{"formula": "gallium orthovanadate", "sg": "Cmcm", "xc": "HSE06 hybrid DFT", "calculated largest spacing between adjacent energy levels near the Fermi level [eV]": 4.771, "calculated energy separation between the highest filled and lowest empty states [eV]": 4.771}
{"formula": "ordered Ga0.8Al0.2P0.4As0.6", "sg": "Imm2", "case": "neutral As antisite on the Al site, 50 atoms per supercell", "xc": "M06-SX", "calculated largest spacing between adjacent energy levels near the Fermi level [eV]": 1.216, "calculated energy separation between the highest filled and lowest empty states [eV]": 1.216}
{"formula": "U3H2O10", "sg": "P-1", "case": "N substituting for O (site 5 of 5), 1 in 20", "xc": "HSE06 hybrid DFT", "calculated largest spacing between adjacent energy levels near the Fermi level [eV]": 2.032, "calculated energy separation between the highest filled and lowest empty states [eV]": 1.853, "net spin magnetisation per cell [μ_B]": 1, "maximum spin magnetic moment on a single atom [μ_B]": 0.484}
{"formula": "magnesium boronitride", "sg": "P4/mmm", "xc": "r²SCAN+rVV10", "calculated largest spacing between adjacent energy levels near the Fermi level [eV]": 0.620, "calculated energy separation between the highest filled and lowest empty states [eV]": 0.620}
{"formula": "gamma-GaSe", "sg": "R3m", "case": "In substituting for Ga (site 2 of 2), 1 in 14", "xc": "rVV10", "calculated largest spacing between adjacent energy levels near the Fermi level [eV]": 0.260, "calculated energy separation between the highest filled and lowest empty states [eV]": 0.260, "experimental value": "undoped GaSe (R3m): band gap 2.0 eV"}
{"formula": "Sn1 Te2 Zn1", "case": "neutral Te-site vacancy (next to 3 Sn) in a sheet, 36 atoms per supercell", "xc": "HISS", "calculated largest spacing between adjacent energy levels near the Fermi level [eV]": 0.709, "calculated energy separation between the highest filled and lowest empty states [eV]": 0.709}
{"formula": "Al1 Ga1 N1 P1", "sg": "Pmn2_1", "case": "Al-site Mn, x_Mn = 12.5%", "xc": "mBEEF", "calculated largest spacing between adjacent energy levels near the Fermi level [eV]": 0.316, "calculated energy separation between the highest filled and lowest empty states [eV]": 0.316}
{"formula": "InNbO4", "sg": "Pnc2", "case": "Si substituting for In, 1 in 4", "xc": "B1WC", "calculated largest spacing between adjacent energy levels near the Fermi level [eV]": 3.094, "calculated energy separation between the highest filled and lowest empty states [eV]": 0.671, "net spin magnetisation per cell [μ_B]": 1, "maximum spin magnetic moment on a single atom [μ_B]": 0.695}
{"formula": "ordered InTe0.5Se0.25S0.25", "sg": "R3m", "xc": "DD-r²SCANH", "calculated largest spacing between adjacent energy levels near the Fermi level [eV]": 1.133, "calculated energy separation between the highest filled and lowest empty states [eV]": 1.133}
{"formula": "Ag1 Ga1 Se4 Zn2", "sg": "Pm", "case": "Ga-site Sn, 1 in every 4 substituted", "xc": "r²SCAN50", "remark": "doubtful", "calculated largest spacing between adjacent energy levels near the Fermi level [eV]": 2.270}
{"formula": "alpha-TeO2", "sg": "P41212", "case": "Hf substituting for Te, 1 in 8", "xc": "DD-r²SCANH", "calculated largest spacing between adjacent energy levels near the Fermi level [eV]": 4.512, "calculated energy separation between the highest filled and lowest empty states [eV]": 4.512, "experimental value": "undoped TeO2 (P43212): band gap 3.69 eV (powder, 295 K, diffuse reflectance)"}
{"formula": "K1 Li2 Lu1 Sb2", "sg": "P-3m1", "case": "Lu-site Hf, 1 in every 4 substituted", "xc": "HSE06 hybrid DFT", "calculated largest spacing between adjacent energy levels near the Fermi level [eV]": 0.495, "calculated energy separation between the highest filled and lowest empty states [eV]": 0.000, "net spin magnetisation per cell [μ_B]": 1, "maximum spin magnetic moment on a single atom [μ_B]": 0.460}
{"formula": "O7 Ta1 Y3", "sg": "P-1", "xc": "HSE06 hybrid DFT", "calculated largest spacing between adjacent energy levels near the Fermi level [eV]": 5.308, "calculated energy separation between the highest filled and lowest empty states [eV]": 5.308}
{"formula": "silver monochloride", "sg": "R3m", "case": "Cl-site S (site 2 of 3), 1 in every 12 substituted", "xc": "TPSS", "remark": "doubtful: the moment doesn't fit the electron count, so bands are partly filled on this k-mesh", "calculated largest spacing between adjacent energy levels near the Fermi level [eV]": 1.184, "calculated energy separation between the highest filled and lowest empty states [eV]": 0.000, "experimental value": "undoped AgCl (phase not stated): band gap 3.2 eV (50 K)"}
{"formula": "In2Si2O7", "sg": "C2/m", "xc": "HSEsol", "calculated largest spacing between adjacent energy levels near the Fermi level [eV]": 4.637, "calculated energy separation between the highest filled and lowest empty states [eV]": 4.637}
{"formula": "F6 Mo1 Zn1", "case": "Mo-site Fe in a sheet, 1 in every 4 substituted", "xc": "HISS", "remark": "doubtful", "calculated largest spacing between adjacent energy levels near the Fermi level [eV]": 1.829}
{"formula": "Ba1 Cr1 Cu1 Te3", "sg": "P2_1/m", "case": "neutral Te-site vacancy (next to 1 Cr and 3 Cu), 24 atoms per supercell", "xc": "CAM-B3LYP", "calculated largest spacing between adjacent energy levels near the Fermi level [eV]": 2.685, "calculated energy separation between the highest filled and lowest empty states [eV]": 2.685, "net spin magnetisation per cell [μ_B]": 12, "maximum spin magnetic moment on a single atom [μ_B]": 3.622}
{"formula": "ordered In0.2Al0.8P0.8Sb0.2", "sg": "R3m", "xc": "r²SCANh", "calculated largest spacing between adjacent energy levels near the Fermi level [eV]": 1.062, "calculated energy separation between the highest filled and lowest empty states [eV]": 1.062}
{"formula": "Nb1 O5 V1", "sg": "C2/m", "case": "Nb-site Mo, 1 in every 6 substituted", "xc": "DD-r²SCANH", "remark": "doubtful", "calculated largest spacing between adjacent energy levels near the Fermi level [eV]": 2.444}
{"formula": "As3 Ga7 P3 Sb1", "sg": "Cm", "case": "neutral Ga-site vacancy (site 6 of 7), 42 atoms per supercell", "xc": "HISS", "remark": "doubtful", "calculated largest spacing between adjacent energy levels near the Fermi level [eV]": 0.257, "net spin magnetisation per cell [μ_B]": 1, "maximum spin magnetic moment on a single atom [μ_B]": 0.393}
{"formula": "Ga2PSb", "sg": "P1", "case": "neutral H interstitial, 32-atom cell", "xc": "rMS-RPBEl", "calculated largest spacing between adjacent energy levels near the Fermi level [eV]": 0.476, "calculated energy separation between the highest filled and lowest empty states [eV]": 0.000}
{"formula": "As2 Ga5 N2 Sb1", "sg": "R3m", "case": "As-site Si (site 1 of 2), 1 in every 8 substituted", "xc": "HSE06 hybrid DFT", "calculated largest spacing between adjacent energy levels near the Fermi level [eV]": 0.327, "calculated energy separation between the highest filled and lowest empty states [eV]": 0.000}
{"formula": "O1 Se1 Te1", "sg": "P2_1/m", "xc": "HSE06+D3(BJ)", "calculated largest spacing between adjacent energy levels near the Fermi level [eV]": 1.956, "calculated energy separation between the highest filled and lowest empty states [eV]": 1.956}
{"formula": "Ba2 Cu1 Li1 P2", "sg": "P-6m2", "case": "Li-site Zn, 1 in every 4 substituted", "xc": "PBE0", "calculated largest spacing between adjacent energy levels near the Fermi level [eV]": 0.590}